First-principles data

CdSnTe$_{2}$ (#160) by HSE03 -> calculated electronic band gap 0.95 eV
SnGeSTe (Pm), +3% uniaxial strain along [010], other dimensions held by rev-vdW-DF2 -> directionally averaged hole effective mass (harmonic mean) 0.237 m_0, E$_{strained}$ − E$_{unstrained}$ 4.587 meV per atom, uniaxial stress σ (positive in tension) 1.905 GPa
ScHfTaO6 (P-31c) by PBEsol -> E$_{form}$ -3.31 eV per atom
Cu3Au-type Ir$_{3}$Ta by r2SCAN -> cell parameter a 3.898 Å, theoretical density 21.24 g cm⁻³, average nearest-neighbor distance ⟨d$_{NN}$⟩ 2.756 Å, min. NN distance for Ir 2.756 Å [expt.: a = 3.889 Å (diffraction), density 20.6 g/cm³ (approximate)]
C8H16N2O8S2 (P-1) by HSE06+D3 -> calculated electronic band gap 4.78 eV
C$_{9}$H$_{6}$CrO$_{3}$ (#11), under an applied pressure of 3 GPa by r2SCAN+D3(BJ) -> average electron effective mass 2.08 m_0
Fe$_{2}$MoCrTi$_{4}$ (#123) by MS-B86bl (remark: doubtful: the cells may be in different spin or electronic states, so their differences needn't come from the stated change) -> DOS within ~0.2 eV of E$_{F}$ 1.005 states/eV per atom
Fe$_{3}$MnB$_{4}$ (#25) by r2SCAN (remark: doubtful; without LO-TO splitting) -> top zone-centre optical mode 806 1/cm
Pd$_{2}$PTe$_{3}$ (#164), at the lattice parameters of Pd$_{2}$AsTe$_{3}$ by rev-vdW-DF2 -> DOS within ~0.4 eV of E$_{F}$ 0.393 states/eV per atom
ordered ZrI$_{0.5}$Cl$_{0.5}$Br$_{2}$ (#8), Cm ordering, 67% unlike pairs by HSE06+D3 -> theoretical density 4.005 g cm⁻³, average nearest-neighbor distance ⟨d$_{NN}$⟩ 2.666 Å, cell parameter a 14.69 Å, length of lattice vector b 12.05 Å, c lattice constant 9.496 Å, interaxial angle β in the conventional cell 100.5 degrees
InRh$_{6}$Ir (#123), -1.5% uniaxial deformation along [001] by r2SCAN -> DOS within ~0.2 eV of E$_{F}$ 0.848 states/eV per atom, E$_{strained}$ − E$_{unstrained}$ 2.682 meV per atom, uniaxial stress σ (positive in tension) -3.833 GPa
Sn$_{3}$AgNi$_{3}$ (#8) by HSE06 -> E$_{form}$ -0.11 eV per atom